First-principles data

We ran r2SCAN meta-GGA on Y8Th4Co5Al (Immm, #71) and found that its largest atomic moment is 1.63 μB, its magnetisation is 0.00 T, its size of the spin polarisation at Fermi level is 0.00 % and its lead of parallel spins over the best other order is -19 meV per magnetic atom.
When RbNbO3 (P4mm) is calculated with r2SCAN+rVV10 (remark: with most of the surface rearranged), the mean surface energy of the equilibrium shape is 0.76 J/m², the share of the equilibrium shape on its main form of face is 64 %, the flatness of the equilibrium shape is 1.02, the sphericity of the equilibrium shape is 0.85 and the formation energy of a 5 nm particle is -2.672 eV per atom.
We ran r2SCAN meta-GGA on NaSrHO (Amm2, #38) and found that its bulk modulus is 51 GPa.
We ran r2SCAN meta-GGA on the neutral point defect V_O in double perovskite Ba2ScTaO6 (Fm-3m, #225) (O-rich) and found that its formation energy is 6.98 eV.
When NaCa3C16Cl3 (P3m1, #156) is calculated with r2SCAN+rVV10, the bulk modulus is 87 GPa.
We ran r2SCAN+rVV10 on the Sc2HfGe4Se9 (011) surface (P-1, #2) and found that its surface energy is 0.31 J/m².
We ran HSE06 hybrid DFT on GaBO3 (P6322) and found that its volume is 8.7 Å³ per atom. Experimentally, GaBO3 (R-3c) has a volume of 8.53 Å³/atom (100 K, diffraction).
When In(OH)2F (P21, #4) is calculated with HSE06+D3, the net magnetic moment is 0.00 μB per atom.
When W2TeSe3 (P63/mmc) is calculated with r2SCAN+rVV10, the volume is 22.0 Å³ per atom.
We ran DFT-LDA on BaAl2As2 (P63/mmc, #194) and found that its formation energy is -0.67 eV per atom.
When Sc23TaSe24S24 (P1, #1) is calculated with r2SCAN meta-GGA, the bulk modulus is 59 GPa.
We ran r2SCAN meta-GGA on RbHf5N6 (P-3m1) and found that its shear modulus is 113 GPa and its Young's modulus is 282 GPa.